{"formula": "Bi4S3Te3", "sg": "C2/m, no. 12", "xc": "DFT (LDA)", "V/N [Å^3/atom]": 29.7}
{"formula": "monoclinic KO3Cl", "sg": "P21/m", "xc": "DFT-r2SCAN", "V/N [Å^3/atom]": 17.0, "lab value": "volume = 17.05 Å³/atom (diffraction)"}
{"formula": "2H-tantalum disulphide", "xc": "vdW-DF-cx", "V/N [Å^3/atom]": 19.0, "lab value": "volume = 19.18 Å³/atom (diffraction)"}
{"formula": "Pt3SiGe", "sg": "Cmcm, no. 63", "xc": "MACE-MPA-0 (machine-learned potential)", "V/N [Å^3/atom]": 15.9}
{"formula": "GeSi2N4", "sg": "Cc, no. 9", "xc": "PET-OMat-S (machine-learned potential)", "V/N [Å^3/atom]": 10.4}
{"formula": "VNbN2", "sg": "P3m1, no. 156", "xc": "PET-OMat-S (machine-learned potential)", "V/N [Å^3/atom]": 12.2}
{"formula": "bulk Janus 3R-MoSSe", "xc": "DFT (LDA)", "V/N [Å^3/atom]": 18.0}
{"formula": "Sn3Si5", "sg": "P-43m, no. 215", "xc": "DFT-PBEsol", "V/N [Å^3/atom]": 25.0}
{"formula": "Zr3TiCo4Sb4", "sg": "P-43m, no. 215", "xc": "PET-OMat-S (machine-learned potential)", "V/N [Å^3/atom]": 18.5}
{"formula": "YInTe2Cl2", "sg": "Pc, no. 7", "xc": "PBE+D3(BJ)", "V/N [Å^3/atom]": 33.3}
{"formula": "tetragonal dimanganese arsenide", "xc": "DFT-PBE", "V/N [Å^3/atom]": 13.8, "lab value": "volume = 14.86 Å³/atom (diffraction)"}
{"formula": "GdCoNi4", "sg": "Cmmm", "xc": "DFT-PBEsol", "V/N [Å^3/atom]": 13.2}
{"formula": "Cd2HgSe2S", "sg": "P3m1, no. 156", "xc": "DFT-PBE", "V/N [Å^3/atom]": 28.9}
{"formula": "corundum-type gallia", "xc": "SevenNet-0 (machine-learned potential)", "V/N [Å^3/atom]": 10.1, "lab value": "Ga2O3 (C2/m): volume = 10.44 Å³/atom (273 K, diffraction)"}
{"formula": "Ti2SiGe", "sg": "C2/m, no. 12", "xc": "PET-OMat-S (machine-learned potential)", "V/N [Å^3/atom]": 15.5}
{"formula": "GeSi5", "sg": "Imm2, no. 44", "xc": "PET-OMAD-S (machine-learned potential)", "V/N [Å^3/atom]": 20.4}